r2SCAN gives rhombohedral Ga2Al3P3As2 (R3m, no. 160) a lattice constant a of 3.925 Å, a lattice constant c of 48.06 Å, a ρ of 3.598 g/cm^3, a mean nearest-neighbour (NN) spacing of 2.388 Å, a shortest P–neighbor distance in the first coordination shell of 2.365 Å and a maximum first-shell P–neighbour separation r_max of 2.391 Å.
r2SCAN predicts that Ta3Cu (P4/mmm) has a lattice constant a of 3.295 Å, a lattice constant c of 6.071 Å, a ρ of 15.28 g/cm^3 and a mean nearest-neighbour (NN) spacing of 2.766 Å.
r2SCAN gives triclinic TaTiW8 (P-1, no. 2) a lattice constant a of 5.269 Å, a lattice parameter b of 5.270 Å, a lattice constant c of 6.906 Å, a ρ of 17.60 g/cm^3 and a mean nearest-neighbour (NN) spacing of 2.733 Å.
r2SCAN predicts that triclinic Cu2InScSe3S (P1, no. 1) has a lattice constant a of 5.653 Å, a lattice parameter b of 5.745 Å, a lattice constant c of 7.023 Å, a ρ of 4.916 g/cm^3 and a mean nearest-neighbour (NN) spacing of 2.389 Å.
r2SCAN gives tetragonal Ge2SSe (I4_1/amd, no. 141) (at 2 GPa) a lattice constant a of 5.463 Å, a lattice constant c of 10.90 Å, a ρ of 5.232 g/cm^3, a mean nearest-neighbour (NN) spacing of 2.675 Å and an average distance from the Ge site to its 6 nearest neighbors of 2.730 Å.
r2SCAN+D3(BJ) predicts that Ca3Sb2S4Te2 (R-3m) (-1.5% biaxial strain in the (0001) plane) has a lattice constant a of 4.015 Å, a lattice constant c of 60.66 Å, a ρ of 4.395 g/cm^3, a mean nearest-neighbour (NN) spacing of 2.864 Å, a shortest Ca–neighbor distance in the first coordination shell of 2.822 Å and a maximum first-shell Ca–neighbour separation r_max of 2.834 Å.
HSE06 predicts that monoclinic Sr6S5Se (C2/m, no. 12) has a lattice constant a of 7.441 Å, a lattice parameter b of 12.89 Å, a lattice constant c of 7.440 Å, a ρ of 3.777 g/cm^3, a mean nearest-neighbour (NN) spacing of 3.008 Å and a ∠(a, c) of the conventional cell of 109.5 degrees.
r2SCAN predicts that orthorhombic W2PbP (Cmm2, no. 35) has a lattice constant a of 4.596 Å, a lattice parameter b of 4.598 Å, a lattice constant c of 6.667 Å, a ρ of 14.28 g/cm^3, a mean nearest-neighbour (NN) spacing of 2.609 Å and a mean separation ⟨d⟩ between lead and its 14 closest neighbors of 3.170 Å.
HSE06 predicts that trigonal Sr3Ti2SnO9 (P-3m1, no. 164) has a lattice constant a of 5.581 Å, a lattice constant c of 6.845 Å, a ρ of 5.588 g/cm^3 and a mean nearest-neighbour (NN) spacing of 2.112 Å.
r2SCAN+D3(BJ) gives trigonal AcF2I (P-3m1, no. 164) (-2.4% uniaxial strain along [1-100]) a lattice constant a of 4.286 Å, a lattice constant c of 11.83 Å, a ρ of 6.799 g/cm^3, a mean nearest-neighbour (NN) spacing of 2.719 Å, a shortest I–neighbor distance in the first coordination shell of 3.398 Å and a maximum first-shell I–neighbour separation r_max of 3.598 Å.
r2SCAN gives beta-MoSi2 (P6222) a lattice constant a of 4.584 Å, a lattice constant c of 6.577 Å, a ρ of 6.332 g/cm^3, a mean nearest-neighbour (NN) spacing of 2.555 Å, a shortest Si–neighbor distance in the first coordination shell of 2.549 Å and a maximum first-shell Si–neighbour separation r_max of 2.669 Å. Measurements on it find a = 4.59, c = 6.55 Å (β, hexagonal) and a density of 6.29 g/cm³ (C40, hexagonal, X-ray).
r2SCAN predicts that Y2Ir2In (Immm) has a lattice constant a of 4.380 Å, a lattice parameter b of 5.893 Å, a lattice constant c of 8.320 Å, a ρ of 10.47 g/cm^3, a mean nearest-neighbour (NN) spacing of 2.764 Å and a shortest Ir–neighbor distance in the first coordination shell of 2.568 Å.
r2SCAN predicts that orthorhombic MgSO4 (Cmcm, no. 63) (at 2.5 GPa) has a lattice constant a of 5.153 Å, a lattice parameter b of 7.787 Å, a lattice constant c of 6.321 Å, a ρ of 3.152 g/cm^3, a mean nearest-neighbour (NN) spacing of 1.555 Å and a shortest S–neighbor distance in the first coordination shell of 1.448 Å. In the lab, MgSO4 (Cmcm) shows a = 5.169, b = 7.868, c = 6.467 Å (4.2 K, neutron powder diffraction, on the paper's own axes). In the lab, MgSO4 (Cmcm) at ambient pressure shows a density of 2.93 g/cm³.
r2SCAN gives Hf3TiRh2 (P4mm) a lattice constant a of 3.196 Å, a lattice constant c of 10.42 Å, a ρ of 12.31 g/cm^3 and a mean nearest-neighbour (NN) spacing of 2.779 Å.
PBEsol gives SrScSn (P4/nmm) a lattice constant a of 4.772 Å, a lattice constant c of 8.030 Å, a ρ of 4.564 g/cm^3 and a mean nearest-neighbour (NN) spacing of 3.145 Å.
PBEsol gives orthorhombic VPd (Pmma, no. 51) (-0.75% uniaxial strain along [100]) a lattice constant a of 4.290 Å, a lattice parameter b of 2.657 Å, a lattice constant c of 4.774 Å, a ρ of 9.605 g/cm^3, a mean nearest-neighbour (NN) spacing of 2.633 Å and a shortest Pd–neighbor distance in the first coordination shell of 2.633 Å.